ordered Hf0.5Zr0.5O2(110) surface [#88] (7.2 Å film) was studied in HSE06@PBE, where its calculated smallest direct gap equals 5.577 eV. Within HSE06@PBE, anatase-type ZrO2(001) surface (16.2 Å film) is found to have a calculated smallest direct gap of 5.184 eV. As measured, bulk ZrO2 (monoclinic, P21/c) has a smallest direct gap of 5.3 eV (electron energy loss spectroscopy).